DFT results

1. C₂₂F₁₄ (C2/m), at 4 GPa: DFT (LDA) volume 10 Å³ per atom; vs measured: C22F14 (C2/m) at ambient pressure: volume 12.50 Å³/atom (diffraction)
2. Mg₃HgS₄ (Pmm2): DFT-r2SCAN volume 23 Å³ per atom